Crystal, Symmetry, System, Theory, Remark, Result, expt.
HgMg5Se3Te3, "P3m1, no. 156", -, SevenNet-l3i5 (machine-learned potential), -, E_form -0.9 eV atom⁻¹, -
KNp2S6, "Immm, no. 71", -, r2SCAN-L, -, calculated electronic band gap 0.0 eV, -
Mg4Ni3Pd3Ta2, "P4/mmm, no. 123", on the lattice of Mg4Ta2Pd3Pt3, PBEsol, -, bulk elastic modulus 90 GPa, -
GeHg2PSb3Sn, "P1, no. 1", on the lattice of Hg2SnGeAs3P, r2SCAN, -, avg. NN distance r_NN 2.482 Å; average nearest-neighbor distance at the 4-coordinate Sb site 2.726 Å, -
Sc3TiN2, P63/mmc, at 6 GPa, PBEsol+SOC, -, DOS within ~0.4 eV of E_F 0.719 states/eV per atom, -
BiIn2N, "P3m1, no. 156", -, r2SCAN, -, volume per atom 24 Å³ per atom, -
AlSiTa, "P21/m, no. 11", -0.75% biaxial strain in the (010) plane, PBEsol, -, volume per atom 15 Å³ per atom, -
BaCu5MgP2, "P4/mmm, no. 123", on the lattice of BaMgNi5P2, PBEsol, -, calculated electronic band gap 0.0 eV, -
Al4Ca2In3Li, "P-4m2, no. 115", -, HSE12s, -, calculated electronic band gap 0.0 eV, -
Cu7Sb, "Fm-3m, no. 225", -, HSE06, -, DOS within ~0.2 eV of E_F 0.246 states/eV per atom, -
LuMgNi2P2, "P-3m1, no. 164", -, PBEsol, -, elastic modulus C33 101.7 GPa; elastic modulus C44 40.05 GPa; Poisson's ratio (Voigt–Reuss–Hill average) 0.299; v_L (polycrystal) 5.053 km s⁻¹; isotropic aggregate V_S 2.704 km s⁻¹; Debye characteristic temperature from elastic data 365.1 K, -
ScNbO4, Cmmm, -, evGW0@r2SCAN, -, calculated electronic band gap 3.9 eV, "ScNbO4 (monoclinic wolframite-type, P2/c): band gap = 4.8 eV (powder, UV-vis diffuse reflectance)"
Hf3Ti3CoSeS, P-6, -, HSE06, -, DOS within ~0.2 eV of E_F 0.387 states/eV per atom; VRH shear modulus G 91.30 GPa; VRH Young's modulus 228.5 GPa; elastic modulus C11 256.4 GPa; elastic modulus C12 93.21 GPa; elastic modulus C13 104.1 GPa, -
Fe4NiPt4, "I4/mmm, no. 139", -, r2SCAN-L, -, DOS within ~0.2 eV of E_F 0.964 states/eV per atom; spin polarization P close to the Fermi level -62.45 %; highest spin moment of any atom 2.917 Bohr magnetons, -
AlCaGaPd5, "I4mm, no. 107", -, r2SCAN, -, DOS within ~0.2 eV of E_F 0.343 states/eV per atom, -
stannite Cu2GeHgS4, -, -, HSE06, -, E_form -0.4 eV atom⁻¹, -
UNiSn5, P4/mmm, -, PBEsol, -, density 9.493 g/cm³; avg. NN distance r_NN 2.851 Å; unit-cell parameter a 4.533 Å; lattice parameter c 7.579 Å; average nearest-neighbor distance at the 8-coordinate Ni site 2.710 Å, -
GeP4SnTl2, "Fmm2, no. 42", -, r2SCAN, -, E_form 0.1 eV atom⁻¹, -
Cr2FeGaN, "P4/mmm, no. 123", -, PBEsol, -, E_form -0.4 eV atom⁻¹, -
La3NiRu2Sn3, "P-62m, no. 189", -, MACE-MPA-0 (machine-learned potential), without LO-TO splitting, highest Γ-point phonon frequency 159 cm^-1, -
Ag2Se, "Cmcm, no. 63", -, HSE06, -, Debye characteristic temperature from elastic data 121.4 K, Ag2Se (P212121): Debye temperature = 141 K (298 K)
InNZr2 MAX phase, -, -1.6% biaxial strain in the (0001) plane, PBEsol, -, volume per atom 17 Å³ per atom, -
delafossite CoO2Pd, "R-3m, no. 166", +3% shear strain between [1-100] and [0001], r2SCAN, -, avg. NN distance r_NN 1.918 Å; min. Co–1NN distance 1.890 Å; longest Co bond length in the first coordination shell 1.897 Å, -
Cu2Ni, "P-3m1, no. 164", -, PBEsol, -, volume per atom 11 Å³ per atom, -